PBE0 run on orthorhombic BaBr2 (space group Pnma, No. 62), r2SCAN+rVV10 optimized structure finished: calculated band gap = 6.06 eV
B3LYP run on kotoite (Mg3(BO3)2) finished: calculated band gap = 7.52 eV
PBE+D3 run on SbTeI (space group C2/m, No. 12) finished: calculated band gap = 0.70 eV; vs observed: SbTeI (phase not stated): optical gap 1.28 eV (in the basal plane, E perpendicular to c)
HSE06 run on Cs3Nb2AsSe11 (space group Cc, No. 9) finished: calculated band gap = 2.01 eV
r2SCAN+D3 run on Na2MnGe2Se6 (space group I4/mcm, No. 140) (remark: D3 may have made this false) finished: calculated band gap = 1.58 eV; vs observed: optical gap 1.93 eV (an indirect gap, at an unstated temperature, by UV-vis-NIR spectroscopy)
B3LYP run on alpha-Cd3P2 (space group P42/nmc, No. 137), r2SCAN-optimized structure finished: calculated band gap = 0.92 eV; vs observed: band gap 0.55 eV (tetragonal, low (cryogenic) temperature)
HISS run on K3Nb2AsSe11 (space group Cc, No. 9), r2SCAN+rVV10 optimized structure finished: calculated band gap = 2.24 eV
LC-ωPBE run on Tl2S (space group R3, No. 146), r2SCAN+rVV10 optimized structure finished: calculated band gap = 5.01 eV; vs observed: band gap 1.12 eV (anti-CdI2-type superstructure, optical absorption)
B3LYP run on NaBa2Cu3S5 (space group C2/m, No. 12) finished: calculated band gap = 2.01 eV
LC-ωPBE run on Rb2In2(Te4O10)(TeO3)2 (space group P-1, No. 2), r2SCAN-optimized structure finished: calculated band gap = 9.48 eV
HSE06 run on Bi2ZnB2O7 (space group Pba2), on the r2SCAN structure finished: calculated band gap = 3.73 eV; vs observed: Bi2ZnB2O7 (phase not stated): band gap 3.03 eV
r2SCAN0 run on Bi2Fe4O9 (space group Pbam, No. 55) finished: calculated band gap = 5.06 eV; vs observed: optical gap 2.13 eV (mullite-type, powder, direct transition, calcined above 873 K, diffuse reflectance)
LAK run on Na2O2 (space group P-62m, No. 189) finished: calculated band gap = 2.57 eV
HISS run on ilmenite NiTiO3 (space group R-3, No. 148), lattice parameters and atomic positions from r2SCAN+U finished: calculated band gap = 5.14 eV
HISS run on 2H-SnS2 (space group P-3m1), on the r2SCAN+rVV10 structure finished: calculated band gap = 2.68 eV; vs observed: band gap 2.22 eV (single crystal, n-type, grown by chlorine vapor transport)
G0W0 from PBE run on rock-salt CaTe (space group Fm-3m), on the r2SCAN+rVV10 structure finished: calculated band gap = 2.98 eV; vs observed: optical gap 4.1 eV
TASK run on GdScS3 (space group Pnma, No. 62), r2SCAN-optimized structure finished: calculated band gap = 2.62 eV; vs observed: band gap 2.1 eV (optical band gap)
BEEF-vdW run on Ga4SnSe7 (space group Pc, No. 7) finished: calculated band gap = 1.56 eV; vs observed: band gap 2.55 eV (monoclinic, single crystal)
rVV10 run on Li2In2GeSe6 (space group Cc) finished: calculated band gap = 0.98 eV; vs observed: band gap 2.3 eV
r2SCANh run on Li2MoO4 (space group R-3, No. 148) finished: calculated band gap = 5.78 eV
r2SCAN0 run on K2Au2SnS4 (space group P-1, No. 2), r2SCAN+rVV10 optimized structure finished: calculated band gap = 3.59 eV; vs observed: band gap 2.75 eV (triclinic)
PBE0 run on SrO2 (space group I4/mmm, No. 139) finished: calculated band gap = 5.35 eV
PBE0 run on SmScO3 (space group Pnma), on the r2SCAN structure (remark: 4f levels left out) finished: calculated band gap = 6.99 eV; vs observed: SmScO3 (Pnma): band gap 5.55 eV (film, ellipsometry)
HSE06 run on spinel CdFe2O4 (space group Fd-3m), on the r2SCAN+U structure finished: calculated band gap = 3.41 eV; vs observed: band gap 2.3 eV (n-type electrode)